Simulation summary

| Formula | Space group | measured | Functional | Net moment [μB/atom] |
|---|---|---|---|---|
| Y2ScAs2 | P4/mbm | - | r2SCAN | 0.15 |
| Sr2BiFeO6 | No. 155 | - | r2SCAN+U | 0.00 |
| RbFe(CO3)2 | R-3m | - | HSE06 | 0.00 |
| SrZrGeO5 | No. 15 | - | PBEsol | 0.00 |
| FeZrCl6 | No. 163 | - | r2SCAN+rVV10 | 0.00 |
| KLi2Gd2As3 | No. 166 | - | r2SCAN | 0.00 |
| SnGe5As4 | No. 12 | - | r2SCAN | 0.00 |
| CsMoF4 | No. 5 | - | r2SCAN | 0.00 |
| La4Mo2O9 | I-4 | - | PBE | 0.00 |
| ScSb | No. 221 | - | r2SCAN | 0.00 |
| Hf3Pd2Si3 | No. 63 | - | PBE | 0.00 |
| Co2NiAl | No. 216 | - | r2SCAN | 0.89 |
| NaHP2O6 | Cc | - | r2SCAN | 0.00 |
| Co2VGa | No. 225 | saturation moment per atom 0.4825 μB (L2_1 cubic full Heusler, 0 K, vibrating sample magnetometry) | r2SCAN | 0.50 |
| Li3NiO4 | No. 92 | - | r2SCAN+U | 0.12 |
| MnCl2 | P2/m | - | PBE | 0.56 |